Simulation summary

formula & space group & system & experiment & functional & result \\
\hline
CdIn2GeSbAs3 & Cm & -0.75% uniaxial strain along [010] & - & r²SCAN & lattice parameter a 8.711 Å; lattice constant b 8.652 Å; cell parameter along the c axis 7.389 Å; density 5.578 g cm⁻³; mean NN distance 2.547 Å; shortest Sb–neighbor distance in the first coordination shell 2.628 Å \\
In$_{2}$Al$_{4}$P$_{3}$As$_{3}$ & P3m1 & (0001)-plane biaxial strain: +1% & - & HSE & lattice parameter a 4.082 Å; cell parameter along the c axis 19.75 Å; density 3.818 g cm⁻³; mean NN distance 2.441 Å; shortest Al–neighbor distance in the first coordination shell 2.359 Å; maximum first-shell Al–neighbour separation r$_{max}$ 2.486 Å \\
TiSi$_{3}$C$_{4}$ & Amm2 & uniaxial [010] strain of +2.25% & - & r²SCAN & lattice parameter a 3.132 Å; lattice constant b 6.457 Å; cell parameter along the c axis 8.817 Å; density 3.355 g cm⁻³; mean NN distance 1.912 Å; shortest Si–neighbor distance in the first coordination shell 1.895 Å \\
fergusonite lanthanum orthoniobate & - & (010)-plane biaxial strain: +2% & LaNbO4 (monoclinic fergusonite, C2/c): a = 5.558, b = 11.529, c = 5.201 Å (300 K, I2/a setting, powder XRD, on the paper's own axes); unstrained LaNbO4 (monoclinic, C2/c): density = 5.906 g/cm³ (powder, X-ray density, XRD unit cell) & r²SCAN & lattice parameter a 7.548 Å; lattice constant b 11.38 Å; cell parameter along the c axis 5.345 Å; density 5.714 g cm⁻³; mean NN distance 1.982 Å; shortest O–neighbor distance in the first coordination shell 1.856 Å \\
ordered Cd$_{0.75}$Zn$_{0.25}$Se & Cm & - & - & HSE & lattice parameter a 15.78 Å; lattice constant b 4.258 Å; cell parameter along the c axis 7.394 Å; density 5.429 g cm⁻³; mean NN distance 2.566 Å; conventional unit-cell parameter β 117.8 degrees \\
CaLaZnIn & F-43m & - & - & r²SCAN & lattice parameter a 7.646 Å; density 5.337 g cm⁻³; mean NN distance 3.311 Å \\
LaNiSb & P6$_{3}$/mmc & - & a = 4.406, c = 8.396 Å (X-ray powder diffraction) & r²SCAN & lattice parameter a 4.398 Å; cell parameter along the c axis 8.535 Å; density 7.420 g cm⁻³; mean NN distance 2.798 Å \\
CdZn2In2O6 & R3m & - & - & HSE & lattice parameter a 3.447 Å; cell parameter along the c axis 43.17 Å; density 6.378 g cm⁻³; mean NN distance 2.043 Å \\
Zr2PtSi2 & Immm & - & - & r²SCAN & lattice parameter a 3.797 Å; lattice constant b 5.391 Å; cell parameter along the c axis 8.268 Å; density 8.512 g cm⁻³; mean NN distance 2.551 Å \\
Al$_{3}$GaN$_{2}$As$_{2}$ & Cmm2 & - & - & r²SCAN & lattice parameter a 7.049 Å; lattice constant b 7.173 Å; cell parameter along the c axis 5.015 Å; density 4.303 g cm⁻³; mean NN distance 2.090 Å; average distance from As to its 4 nearest neighbors 2.364 Å \\
Li$_{2}$RuGa$_{3}$ & R$\bar{3}$m & - & - & r²SCAN & lattice parameter a 5.338 Å; cell parameter along the c axis 11.71 Å; density 5.586 g cm⁻³; mean NN distance 2.601 Å; average distance from Li to its 16 nearest neighbors 3.058 Å \\
CaCd$_{3}$Al & I4mm & pressure: 2 GPa & - & r²SCAN & lattice parameter a 4.378 Å; cell parameter along the c axis 12.08 Å; density 5.800 g cm⁻³; mean NN distance 2.792 Å; average distance from the Cd site to its first coordination shell 2.795 Å \\
BaSnS2 & Pm & - & BaSnS2 (orthorhombic): density = 4.586 g/cm³ (experimental) & r²SCAN & lattice parameter a 4.411 Å; lattice constant b 4.361 Å; cell parameter along the c axis 6.136 Å; density 4.663 g cm⁻³; mean NN distance 2.696 Å; conventional unit-cell parameter β 105.0 degrees \\
fcc palladium & - & - & a = 3.891 Å, density = 12.02 g/cm³ (cubic, 293 K) & r²SCAN & lattice parameter a 3.908 Å; density 11.84 g cm⁻³; mean NN distance 2.764 Å; shortest interatomic distance involving Pd 2.764 Å \\
Hg$_{2}$GeSiAs$_{4}$ & I$\bar{4}$ & - & - & r²SCAN & lattice parameter a 5.941 Å; cell parameter along the c axis 11.21 Å; density 6.726 g cm⁻³; mean NN distance 2.452 Å; shortest Ge–neighbor distance in the first coordination shell 2.454 Å; maximum first-shell Ge–neighbour separation r$_{max}$ 2.454 Å \\
Pb2SSe & C2/m & - & - & r²SCAN & lattice parameter a 14.25 Å; lattice constant b 4.296 Å; cell parameter along the c axis 7.438 Å; density 7.781 g cm⁻³; mean NN distance 3.017 Å; conventional unit-cell parameter β 99.98 degrees \\